vdW-DF2 gives neutral Ir_Ni in orthorhombic Hf5IrNi2 (#69) (32-atom cell) a density of electronic states g(E) within roughly 0.4 eV on either side of the Fermi level of 0.993 states/eV per atom.
r2SCAN+SOC predicts that Zn_Ag in tetragonal AgCu3 (#123) (12.5% Zn) has a density of electronic states g(E) within roughly 0.4 eV on either side of the Fermi level of 0.265 states/eV per atom.
optB88-vdW gives N substituting for C in LuB2C (Pbam) (1 in 8) a density of electronic states g(E) within roughly 0.4 eV on either side of the Fermi level of 0.191 states/eV per atom.
HSE06 predicts that Zn_Ag (site 2 of 4) in triclinic Ag4Al7 (#1) (1 in 12) has a density of electronic states g(E) within roughly 0.4 eV on either side of the Fermi level of 0.255 states/eV per atom.
SG4 gives a neutral C vacancy (site 1 of 2) in HfTa5C6 (C2/m) (36-atom cell) a density of electronic states g(E) within roughly 0.4 eV on either side of the Fermi level of 0.303 states/eV per atom.
HSE06 gives neutral V_Sb (site 1 of 3) in tetragonal Sr2CaPd3Sb4 (#115) (30-atom cell) a density of electronic states g(E) within roughly 0.4 eV on either side of the Fermi level of 0.364 states/eV per atom.
LDA predicts that a neutral Co-on-Ni antisite in NiCo2Te4 (I41/amd) (28-atom cell) has a density of electronic states g(E) within roughly 0.4 eV on either side of the Fermi level of 0.574 states/eV per atom.
PBEsol predicts that Hf_Zr in tetragonal Zr2Pd9Ga (#123) (1 in 4) has a density of electronic states g(E) within roughly 0.4 eV on either side of the Fermi level of 0.389 states/eV per atom.
optB88-vdW predicts that Fe_V in rhombohedral HfTi3VN5 (#160) (1 in 4) has a density of electronic states g(E) within roughly 0.4 eV on either side of the Fermi level of 0.461 states/eV per atom, a DOS spin polarization near EF of 6.67 %, a net spin magnetic moment per cell of 5.897 μB and a maximum site-projected spin moment of 3.153 μB.
HSE06 gives Y substituting for Sn in L12 Ni3Sn (Pm-3m) (1 in 8) a density of electronic states g(E) within roughly 0.4 eV on either side of the Fermi level of 0.461 states/eV per atom.
PBEsol predicts that neutral V_Ti in tetragonal TiNbMo6 (#123) (32-atom cell) has a density of electronic states g(E) within roughly 0.4 eV on either side of the Fermi level of 0.735 states/eV per atom.
r2SCAN+rVV10 gives triclinic Pt4SSe5Te2 (#1) a density of electronic states g(E) within roughly 0.4 eV on either side of the Fermi level of 0.267 states/eV per atom.
r2SCAN predicts that orthorhombic Cu2ZnAlTe4 (#42) has a density of electronic states g(E) within roughly 0.4 eV on either side of the Fermi level of 0.445 states/eV per atom.
LDA (VWN) gives trigonal CoPd (#156) a density of electronic states g(E) within roughly 0.4 eV on either side of the Fermi level of 1.107 states/eV per atom, a DOS spin polarization near EF of -45.02 % and a maximum site-projected spin moment of 1.836 μB. When Co0.5Pd0.5 (alloy, Fm-3m) is measured, the ordered moment is 1.97 μB (for Co, magnetic diffuse neutron scattering).
r2SCAN predicts that Hf_Ti in hexagonal Ti3Nb2Ge3 (#193) (1 in 12) has a density of electronic states g(E) within roughly 0.4 eV on either side of the Fermi level of 0.653 states/eV per atom.
LAK predicts that rhombohedral TaS2 (#166) has a density of electronic states g(E) within roughly 0.4 eV on either side of the Fermi level of 0.453 states/eV per atom.